Calculated properties

r2SCAN+D3 run on zincite (ZnO) (remark: the highest of several in any direction) finished: longitudinal optical phonon frequency at the Γ point = 574 cm⁻¹ [experimental value: zone-centre LO phonon 72 meV (approximate)]
PBEsol run on villiaumite (NaF) finished: static εr = 5.3 [experimental value: static permittivity 5.1 (NaCl structure, single crystal, 298 K)]
r²SCAN run on BaTi5O11 in P21/c, at the r2SCAN+D4 geometry finished: ion-clamped dielectric constant = 5.42
r2SCANh run on Na2Ti6O13 in C2/m finished: volume per atom = 12.1 Å³ per atom [experimental value: volume 12.20 Å³/atom (diffraction)]
r2SCAN+rVV10 run on TaV2 Laves phase in Fd-3m finished: heat of formation = -0.12 eV/atom
vdW-DF-cx run on WOF4 in P-1 finished: lattice constant a = 5.282 Å, cell parameter along the b axis = 8.794 Å, length of lattice vector c = 8.830 Å, unit cell angle ∠(b, c) = 112.07 degrees, crystallographic angle β = 92.66 degrees, lattice angle γ = 92.74 degrees
r²SCAN run on Pb3O4 in P42/mbc finished: volume per atom = 18.9 Å³ per atom [experimental value: volume 18.20 Å³/atom (293 K, diffraction)]
B3LYP run on orthorhombic SmAlO3 (remark: 4f levels left out) finished: theoretical direct band gap = 6.80 eV
r²SCAN run on D024 ZrPd3 finished: cohesive energy per atom = 5.34 eV/atom
BEEF-vdW run on half-Heusler ZrNiSn finished: lattice constant a = 6.177 Å [experimental value: a = 6.109 Å (neutron powder diffraction)]
RPBE run on AlB2-type TiB2 in P6/mmm finished: elastic modulus C33 = 429 GPa, elastic modulus C44 = 246 GPa, elastic modulus C66 = 280 GPa [experimental value: C33 440 GPa (single crystal), C44 262.6 GPa (single crystal, 300 K), C66 302.7 GPa (resonant ultrasound spectroscopy)]
revPBE+D3 run on LaCuOSe in P4/nmm finished: lattice constant a = 4.021 Å, length of lattice vector c = 8.575 Å [experimental value: a = 4.067, c = 8.801 Å]
r2SCAN+D4 run on BeAlSiO4(OH) in P21/c finished: theoretical direct band gap = 6.55 eV
SCAN run on Cs2In2(Te4O10)(TeO3)2 in P-1 finished: volume per atom = 18.2 Å³ per atom [experimental value: volume 17.95 Å³/atom (298 K, diffraction)]
PBE0 run on CuAl2O4 spinel (remark: in its own antiferromagnetic order) finished: total magnetic moment per atom = 0.00 μB/atom
RPBE run on PdPb2 in I4/mcm finished: longitudinal sound speed = 2.58 km s⁻¹, transverse sound speed cT = 1.11 km s⁻¹, T_Debye = 126 K [experimental value: Debye temperature 152 K (calorimetric, low-temperature specific heat)]
RPBE run on L12 ScAl3 finished: elastic modulus C33 = 171 GPa, elastic modulus C44 = 66.3 GPa, elastic modulus C66 = 66.3 GPa
r2SCANh run on Heusler Co2FeGe finished: volume per atom = 11.6 Å³ per atom
HSE06 run on ilmenite-type CoTiO3 (remark: in its own antiferromagnetic order) finished: total magnetic moment per atom = 0.00 μB/atom
PBE+U run on Pb2(VO)3(SeO3)5 in Pnma finished: theoretical direct band gap = 2.45 eV
optB86b-vdW run on alpha-Bi2Te3 finished: heat of formation = -0.22 eV/atom [experimental value: formation enthalpy -18.75 kcal/mol (298 K, thermochemical measurement)]
G₀W₀@r2SCAN run on Tl2Te3 in Cc, geometry optimized at the r²SCAN+rVV10 level finished: theoretical bandgap energy = 0.79 eV [experimental value: Tl2Te3 (C2/c): band gap 0.7 eV]
vdW-DF2 run on calcite-type MgCO3 finished: heat of formation = -2.24 eV/atom [experimental value: formation enthalpy -1095.8 kJ/mol (298 K)]
BLYP run on HgCl in I4/mmm (remark: the highest polar mode's) finished: TO phonon frequency at Γ = 237 cm⁻¹